Computed values

Q: What does HISS give for C1 O2 (P4₂/mnm) (remark: doubtful)?
A: The hole mass (harmonic mean over directions) is 2.772 m_e.

Task: estimate the DFT-LDA result for ZrNiGe4 (P4/mmm) (+2% biaxial strain in the (001) plane).
Answer: density of states within about 0.2 eV of the Fermi level 0.445 states/eV per atom

Task: estimate the HSE result for Mg1 Se4 Te1 Zn4 (R3m).
Answer: calculated band gap 1.36 eV

Task: estimate the r2SCAN+rVV10 result for Ga4 Ge1 Pb4 S12 (P4̄2₁c) (+1.2% biaxial strain in the (001) plane).
Answer: energy relative to the unstrained cell 1.564 meV/atom and mean in-plane stress, positive in tension 0.875 GPa

Task: estimate the Hartree-Fock+SOC result for P1 Ta1 (I4₁md) (-1% uniaxial strain along [001]).
Answer: volume 16.3 Å³ per atom

Task: estimate the GLLB-SC result for C₆H₁₄F₂N₂O₁₀Sn₂ (P1̄) (at 1 GPa).
Answer: calculated smallest direct gap 4.109 eV

Q: What does GGA-PBEsol give for Cr2TaNbC4 (R3m) (R3m order with 30% unlike pairs)?
A: The volume is 9.7 Å³ per atom.

Q: What does GGA-PBEsol give for In1 O2 Tl1 (Ima2)?
A: The calculated band gap is 1.45 eV.

Q: What does HSE give for F2 Ni1 S2 (C2/m)?
A: The net magnetic moment is 0.37 μB per atom.

Task: estimate the DFT-LDA result for Ag2 Br1 I1 (P4/mmm).
Answer: shear modulus (Hill average) 15.01 GPa, Young's modulus (Hill average) 41.54 GPa, elastic constant C11 77.63 GPa, elastic constant C12 55.80 GPa, elastic constant C13 41.75 GPa and elastic constant C33 100.7 GPa

Task: estimate the r2SCAN+D3(BJ) result for Cd1 F4 H2 (C2/m) (on the lattice of H2HgF4).
Answer: calculated band gap 4.85 eV

Task: estimate the mBEEF result for isoferroplatinum (FePt₃) (+1.6% uniaxial strain along [111]) (remark: not the ground state).
Answer: net magnetic moment 1.11 μB per atom
When unstrained Fe0.25Pt0.75 (alloy, Fm-3m) is measured, the saturation moment per atom is 0.94 μB (4.2 K, magnetization).